1. ordered In₀.₂₅Ga₀.₂₅Al₀.₅Sb in No. 121: r²SCAN electronic permittivity by r2SCAN 12.34
2. triclinic aluminum tantalum molybdenum oxide (Al$_3$TaMo$_4$O$_{20}$) in #2: r2SCAN+U net magnetic moment 0.00 μB per atom
3. orthorhombic lanthanum iridium oxide (La$_3$IrO$_7$) in #63: r²SCAN density 7.50 g/cm³, energy above competing phases -3 meV/atom, cohesive energy 6.39 eV/atom
4. triclinic aluminum orthovanadate (AlVO$_4$) in #2: r2SCAN+U net magnetic moment 0.00 μB per atom
5. trigonal nickel gallium selenide (NiGa$_2$Se$_4$) in #164: r2SCAN+rVV10 bulk modulus 40 GPa
6. Cs4RbBiNbO3 in Pca21: r2SCAN+rVV10 bulk modulus 10 GPa
7. monoclinic manganese titanium fluoride (Mn$_2$Ti$_2$F$_{15}$) in #4, (101) face: r2SCAN+U+rVV10 ionization potential 9.49 eV
8. monoclinic Li$_2$CuGaAl$_2$Ge$_6$N$_{12}$ in #7: the study of doping limits (r2SCAN, against HSE06's band edges) n-type doping limit below the conduction-band bottom 0.93 eV
9. L10 PdZn: r2SCAN+rVV10 volume 13.7 Å³ per atom [experimental value: volume = 14.06 Å³/atom (diffraction)]
10. cubic PtGeSb in #198: r²SCAN density 10.43 g/cm³, energy above competing phases 115 meV/atom, cohesive energy 4.39 eV/atom, states at Fermi level 0.61 per eV per atom
11. orthorhombic Tc$_3$Ge$_2$As in #19: r2SCAN+rVV10 bulk modulus 202 GPa
12. Rb3Y3Se4S2 in Cmcm, carriers: holes: HSE06 with spin-orbit coupling where it matters, averaged at 300 K, over all directions mean hole mass in HSE06 0.80 mₑ
13. rhombohedral thallium strontium telluride (Tl$_2$SrTe$_2$) in #166, start: r²SCAN: G0W0@r2SCAN least direct gap by G0W0 from r2SCAN 2.34 eV, excess of the least direct gap over the band gap by G0W0 from r2SCAN 0.43 eV
14. LiBaLaTeO6 in R3: r²SCAN density 6.43 g/cm³, cohesive energy 5.20 eV/atom
15. CaZn(CO3)2 in P-4n2: PBE0 calculated least direct gap 6.49 eV, density 3.06 g/cm³ [experimental value: CaZn(CO3)2 (minrecordite, R-3): density = 3.45 g/cm³ (given as specific gravity)]
16. tetragonal Sr$_3$La$_8$Al$_{16}$Th$_5$O$_{48}$ in #121: r²SCAN volume 10.8 Å³ per atom
17. tetragonal Ti$_4$O$_4$N in #87: r²SCAN net magnetic moment 0.00 μB per atom
18. monoclinic Ag$_2$MgSiSe$_3$S in #8: HSE calculated band gap 1.91 eV
19. cubic BAs in F-43m: r2SCAN+rVV10 density 5.23 g/cm³, energy above competing phases 7 meV/atom, cohesive energy 4.80 eV/atom [experimental value: density = 5.22 g/cm³]
20. triclinic indium gallium aluminum oxide (In$_2$GaAlO$_6$) in #2: HSE calculated least direct gap 3.93 eV, calculated band gap with spin-orbit coupling 3.83 eV
21. tetragonal SnGe$_2$Si in #122: an optimally tuned hybrid (PBE-based, with a spin-orbit correction) calculated excess of the least direct gap over the band gap, by the optimally tuned hybrid 0.13 eV
22. rhombohedral Cs$_4$TlPb$_2$BiF$_{12}$ in #148: PBE0 calculated least direct gap 5.35 eV, calculated band gap with spin-orbit coupling 4.43 eV, density 5.62 g/cm³, energy above competing phases 5 meV/atom
23. Ba5W4O15 in P63/mmc: r2SCAN+rVV10 net magnetic moment 0.00 μB per atom
24. monoclinic magnesium cadmium beryllium telluride (Mg$_2$CdBe$_2$Te$_5$) in #4, substitutional P on the Te site: the study of a defect (r2SCAN+rVV10, against HSE06's band edges, with one trapped carrier's self-interaction removed) defect's formation energy in mid-gap, under the growth that favours it 0.36 eV